## 6H-SiC (space group P6₃mc)
DFT (PBEsol) results
a: 3.081 Å
c-axis length: 15.12 Å
theoretical density: 3.216 g/cc
average nearest-neighbor distance ⟨dNN⟩: 1.886 Å
measured: a = 3.081, c = 15.127 Å (6H hexagonal, 300 K, synchrotron powder XRD), density = 3210 kg/m³ (6H, 300 K)

## monoclinic TiIr₃O₈ (space group P2/m), +2% strain applied along the [001] axis
DFT (LDA) results
calculated energy gap: 0.00 eV

## tetragonal ordered Hg₀.₂Zn₀.₈S (space group I4̄m2)
MACE-MPA-0 (machine-learned potential) results
formation energy from the elements: -0.67 eV atom⁻¹

## monoclinic TiMoS₃ (space group P2₁/m), -2.25% equibiaxial strain in (001)
DFT (PBEsol) results
calculated energy gap: 0.00 eV